Simulation summary

KNbS2 (space group P63/mmc, no. 194) | r2SCAN | lowest optical-branch frequency at the BZ center (negative for an imaginary mode) 53.12 cm-1 | orientation-averaged phonon thermal conductivity at room temperature 12.49 W/(m·K) | 300 K lattice thermal conductivity (LTC) transverse to the c axis 15.74 W/(m·K) | κL along the c axis at room temperature 5.976 W/(m·K) | directionally averaged lattice thermal conductivity at room temperature without isotope scattering 12.78 W/(m·K)
MnAlF5 (space group Immm, no. 71) | CHGNet 0.3.0 (machine-learned potential) | mean atomic volume 13 Å³/atom [measured: MnAlF5 (Cmcm): volume = 12.03 Å³/atom (diffraction)]
ordered Al0.25Sc0.25In0.5N (space group Cm, no. 8) | HSE06 | calculated energy band gap 2.7 eV
PtAu2Zn (space group I-4m2, no. 119) | PBEsol | electronic DOS in a window of about ±0.2 eV centered on the Fermi energy 0.247 states/eV per atom | Fermi-surface average of vF 10.38 10⁵ m/s | modulus of rigidity (Hill average) 25.65 GPa | modulus of elasticity (Hill average) 73.58 GPa | elastic stiffness coefficient c11 202.2 GPa | elastic stiffness coefficient c12 196.6 GPa
Ni3GaSi2 (space group P6/mmm, no. 191) | r2SCAN | electronic DOS in a window of about ±0.2 eV centered on the Fermi energy 0.336 states/eV per atom | directionally averaged bare plasma frequency 5.020 eV | in-plane Drude plasma frequency 3.469 eV | Drude ħω_p (c-axis component) 7.178 eV | product of resistivity and electron mean free path, averaged over directions 13.78 10⁻¹⁶ Ω m² | (ρλ)_ab 21.48 10⁻¹⁶ Ω m²
YInF6 (space group Fm-3m, no. 225) | PBEsol | bulk modulus 84 GPa
CuAlTe2 (space group R3m), +4.5% uniaxial strain along [1-100] | HSE06 | lowest optical-branch frequency at the BZ center (negative for an imaginary mode) 41.34 cm-1
W2PtNi (space group Pmm2, no. 25) | PBEsol | heat of formation -0.1 eV atom⁻¹